Compound	Symmetry	System	Theory	Remark	Result	lab value
Ge3Si3N8	P-6	+0.8% biaxial strain in the (11-20) plane	PBE	-	lattice constant a 7.952 Å; lattice constant c 3.050 Å; density 4.148 g/cm³; mean distance to the nearest neighbour 1.787 Å; shortest distance from Ge to its first shell of neighbours 1.851 Å; longest distance from Ge to its first shell of neighbours 1.884 Å	-
layered perovskite distrontium titanate	-	pressure: 15 GPa	rigid-ion Morse (force field)	without LO-TO splitting	highest zone-center phonon 819 cm⁻¹	Sr2TiO4 (I4/mmm) at ambient pressure: highest zone-centre phonon = 578 cm⁻¹ (powder, Raman)
tetragonal GeInSbS4	I-4m2, tetragonal	-	PET-OMat-S (machine-learned potential)	-	formation energy -0.24 eV per atom	-
orthorhombic Dy2CrBC	Pnma, orthorhombic	-	PBE	-	formation energy -0.14 eV per atom	-
rhombohedral MgZnO2	R3m, rhombohedral	-	WC	-	lowest optical phonon at the zone centre (negative if imaginary) 112.8 cm⁻¹	-
indium(II) telluride	-	free-standing 2D crystal, using the InSe cell parameters	PBE	without LO-TO splitting	highest zone-center phonon 212 cm⁻¹	-
monoclinic Pb4SSe2Te	Pm, monoclinic	-	LDA	-	hole mass (harmonic mean over directions) 0.184 m_e	-
Sn4S7Se	Pm	-	PBE+D3(BJ)	-	density 4.682 g/cm³; mean distance to the nearest neighbour 2.594 Å; lattice constant a 6.384 Å; lattice constant b 3.687 Å; lattice constant c 11.92 Å; β of the conventional cell 100.3 °	-
orthorhombic GeHf2O6	C222, orthorhombic	pressure: 0.5 GPa	PBEsol	-	lattice constant a 5.979 Å; lattice constant b 10.03 Å; lattice constant c 6.471 Å; density 4.500 g/cm³; mean distance to the nearest neighbour 1.823 Å; shortest distance from O to its first shell of neighbours 1.740 Å	-
rhombohedral YNb	R-3m, rhombohedral	-	PET-OMat-S (machine-learned potential)	-	energy relative to the Cm structure 183.5 meV/atom	-
rhombohedral PbSnS2	R-3m, rhombohedral	-	PBE	-	volume 26.4 Å³ per atom	-
Hf2Zr3VN6	C2	-	MACE-MPA-0 (machine-learned potential)	-	formation energy -1.63 eV per atom	-
rhombohedral Sn5Ge4C	R3m, rhombohedral	-	PBE	-	volume 27.8 Å³ per atom	-
tetragonal strontium hafnium oxide	-	+1.5% uniaxial deformation along [100]	PBE	-	energy relative to the unstrained cell 1.916 meV/atom; uniaxial stress, positive in tension 3.135 GPa	-
trigonal SnSi3	P3m1, trigonal	-0.8% uniaxial deformation along [11-20]	LDA	without LO-TO splitting	highest zone-center phonon 462 cm⁻¹	-
trigonal Ga3Sb2As	P3m1, trigonal	-	MACE-MPA-0 (machine-learned potential)	-	volume 27.8 Å³ per atom	-